Compound & Symmetry & System & lab value & Theory & Remark & Result \\
\hline
LiLa2AgO2Se2 & #115 & - & - & DSH & - & calculated smallest direct gap 3.437 eV \\
Cr13Sn3 & Pm-3m & - & - & PET-OMat-S (machine-learned potential) & - & lowest optical phonon at the zone centre (negative if imaginary) 95.48 cm⁻¹ \\
W2MoCo2Ni7 & #12 & -1.5% isotropic strain within the (010) plane & - & CHGNet 0.3.0 (machine-learned potential) & - & energy relative to the unstrained cell 4.793 meV/atom; mean in-plane stress, positive in tension -4.356 GPa \\
In2ZnN & #63 & - & - & r2SCAN meta-GGA & - & longest distance from In to its first shell of neighbours 2.704 Å \\
Mg2AgAu3Hg10 & #8 & - & - & DFT (PBEsol) & - & volume 21.5 Å³/atom \\
InAl4PSb4 & #82 & - & - & SCAN+rVV10 & - & calculated band gap 1.36 eV \\
Mg3Hg2S4Se & I-4m2 & - & - & revTPSS & - & hole mass (harmonic mean over directions) 0.448 m_e \\
TiSiGe & #43 & +3% strain along [100], no Poisson relaxation & - & DFT-LDA & - & density of states within about 0.2 eV of the Fermi level 0.345 states/eV per atom; uniaxial stress, positive in tension 7.715 GPa \\
PbGe3SSe3 & #8 & -2.25% uniaxial strain parallel to [010] & - & HISS & - & calculated band gap 0.60 eV \\
WMn2Ge & #123 & +2.25% isotropic strain within the (001) plane & - & SevenNet-0 (machine-learned potential) & doubtful: it relaxed to a cell whose proportions differ from the given one's by over 8% & volume 13.7 Å³/atom \\
CdIn4P4S & #160 & +2% isotropic strain within the (0001) plane & - & PBEsol+D3 & - & hole mass (harmonic mean over directions) 0.129 m_e \\
Lu2CCl2 & #166 & - & - & r2SCAN+D3(BJ) & - & calculated smallest direct gap 1.345 eV \\
hydrogen iodide & #62 & - & HI (C2/c): volume 28.91 Å³/atom (diffraction) & PBEsol+D3(BJ) & - & volume 23.5 Å³/atom \\
C6H8N2O2 & P21/c & at 8 GPa & - & HSE06+D3(BJ) & - & lowest optical phonon at the zone centre (negative if imaginary) 84.67 cm⁻¹ \\
Lu4CO3 & #65 & - & - & SevenNet-0 (machine-learned potential) & - & bulk modulus 140 GPa \\
trinickel carbide & #182 & (10-10) biaxial strain, ε∥ = +2.25%, ε⊥ = 0 & - & r2SCAN meta-GGA & - & mean distance to the nearest neighbour 1.889 Å; shortest distance from C to its first shell of neighbours 1.889 Å; longest distance from C to its first shell of neighbours 1.899 Å \\
CuGeSiP3 & #9 & - & - & HSE06 hybrid DFT & doubtful: it includes the strain energy of another functional's geometry & energy relative to the Cm order with 71% unlike pairs -4.588 meV/atom \\
RuAl3 & #194 & -2% isotropic strain within the (11-20) plane & - & MACE-MPA-0 (machine-learned potential) & - & energy relative to the unstrained cell 11.31 meV/atom; mean in-plane stress, positive in tension -6.316 GPa \\
Ta2Nb2CN & #156 & - & - & PET-OMAD-S (machine-learned potential) & - & volume 13.5 Å³/atom \\
CCoTS & #121 & - & - & PET-OMat-S (machine-learned potential) & not the ground state & formation energy -0.33 eV/atom \\
B1 lanthanum monoantimonide & - & - & volume 34.35 Å³/atom (diffraction) & PET-OMat-S (machine-learned potential) & - & volume 35.1 Å³/atom \\
Mo3VSe4Te4 & #6 & - & - & DFT (PBEsol) & doubtful: it includes the strain energy of another functional's geometry & formation energy -0.44 eV/atom \\
SnSi4O9 & #5 & at 6 GPa & - & HSE06 hybrid DFT & doubtful & mean electron effective mass 1.34 m_e \\
Mg2CdGeS4 & Cm & +2% biaxial strain in the (001) plane & - & vdW-DF-C09 & - & volume 19.5 Å³/atom \\
Al4Te3O3 & #8 & - & - & MACE-MPA-0 (machine-learned potential) & - & volume 22.1 Å³/atom \\
YCu2GeP & #107 & lattice fixed to that of YRu2GeP & - & HSE06 hybrid DFT & - & calculated band gap 0.00 eV \\
GaBAl3O8 & #8 & - & - & MACE-MPA-0 (machine-learned potential) & without LO-TO splitting & highest zone-center phonon frequency 1055 cm-1 \\
AgGe2Te3 & #15 & +2% isotropic strain within the (010) plane & - & DFT-LDA & - & density of states within about 0.4 eV of the Fermi level 0.466 states/eV per atom \\
C6H6O4 & #4 & - & - & HSE06+D3 & - & calculated smallest direct gap 4.835 eV \\
TiCr4Mo2 & R-3m & - & - & vdW-DF-C09 & - & density of states within about 0.2 eV of the Fermi level 0.554 states/eV per atom \\
CuBaOH & P4/nmm & - & - & DFT (PBEsol) & - & volume 13.8 Å³/atom \\
C2H7N3S2 & #2 & - & - & HSE06+D3 & - & volume 9.9 Å³/atom \\